Calculated properties

1. LuLaRu6Si4 (space group P6/mmm, #191): GGA-PBE volume 16.5 Å³ per atom
2. WC-type NbN (space group P-6m2, #187), (0001)-plane biaxial strain: +1%: r²SCAN lowest optical phonon at the zone centre (negative if imaginary) 506.2 cm⁻¹
3. rhombohedral BaTiO3, uniaxially strained by -3% along [0001]: rigid-ion Morse (force field) (remark: doubtful) volume 12.6 Å³ per atom; vs experiment: unstrained BaTiO3 (R3m): volume = 12.84 Å³/atom (diffraction)
4. Sr3Ca3Au2Hg2 (space group Amm2, #38): PET-OMAD-S (machine-learned potential) lowest optical phonon at the zone centre (negative if imaginary) 41.58 cm⁻¹
5. HfSnGe2O8 (space group P2/m): revTPSS theoretical band gap 1.55 eV
6. BeCo2Si (space group Fm-3m, #225): GGA-PBEsol theoretical band gap 0.00 eV
7. MnNiGaSn (space group F-43m, #216): GGA-PBE magnetic moment 0.95 μB per atom
8. Ti2TaCo3 (space group Cm): LDA density of states within about 0.4 eV of the Fermi level 1.014 states/eV per atom
9. Al4Sb3P (space group P-43m, #215), +3% strain along the [111] axis, no transverse cell relaxation: GGA-PBEsol (remark: doubtful) static dielectric constant 13.6
10. In3Ga4AlSe8 (space group P3m1, #156), uniaxially strained by -1% along [1-100]: PBE+D3(BJ) mean transverse strain 0.248 %
11. TaCoAgZn (space group P4mm, #99), pressurized to 8 GPa: revPBE density of states within about 0.2 eV of the Fermi level 0.760 states/eV per atom
12. wurtzite MgTe: PET-OMAD-S (machine-learned potential) elastic constant C44 10.06 GPa, Poisson's ratio (Hill average) 0.358, longitudinal speed of sound in a polycrystal 3.694 km/s, transverse speed of sound in a polycrystal 1.739 km/s, elastic Debye temperature 181.0 K
13. TaNbCo4 (space group P-6m2, #187), ε_biax = +2.4% in the (0001) plane, all other strains zero: GGA-PBE magnetic moment 0.36 μB per atom
14. In4AlN2As3 (space group R3m, #160): r²SCAN+D3(BJ) volume 21.5 Å³ per atom
15. HfZr2VN4 (space group P4mm, #99), (001)-plane biaxial strain: +2%: GGA-PBE strain normal to the (001) plane -0.794 %
16. Na2NiTiO4 (space group P2/m, #10), (100)-plane biaxial strain: -0.75%: GGA-PBE longest distance from Ti to its first shell of neighbours 2.023 Å, strain normal to the (100) plane 0.550 %
17. MgZn4S4Se (space group R3m, #160), uniaxially strained by +1.5% along [0001]: GGA-PBEsol (remark: doubtful: the cell isn't fully relaxed) volume 20.9 Å³ per atom
18. CoPtTe2 (space group P-3m1, #164): RPBE density of states within about 0.2 eV of the Fermi level 0.753 states/eV per atom, mean Fermi velocity 4.061 10⁵ m/s
19. PtPdSn8 (space group C222, #21), +2% strain along the [100] axis, no transverse cell relaxation: GGA-PBE density of states within about 0.2 eV of the Fermi level 0.355 states/eV per atom, energy relative to the unstrained cell 3.086 meV/atom, uniaxial stress, positive in tension 1.999 GPa
20. InAlN2 (space group P3m1, #156), with the lattice vectors of GaAlN2: HSE06@PBE theoretical smallest direct gap 1.920 eV; vs experiment: Al0.5In0.5N (alloy, wurtzite, P63mc): optical gap = 2.56 eV (film, sputtered on sapphire, degenerate n-type 10^20-10^21 cm-3, Burstein-Moss shifted)
21. GaAl2PAs2 (space group P3m1), -0.75% uniaxial strain along [0001]: LDA electron effective mass 0.08 electron masses
22. MgNiS2 (space group Fd-3m, #227): PET-OMat-S (machine-learned potential) (remark: without LO-TO splitting) highest zone-center phonon 311 cm⁻¹
23. GeSi2O6 (space group C222, #21): PBE+D3(BJ) volume 14.7 Å³ per atom
24. Pb3ZnS4 (space group R-3m, #166), pressurized to 1 GPa: PBE+D3 theoretical smallest direct gap 0.436 eV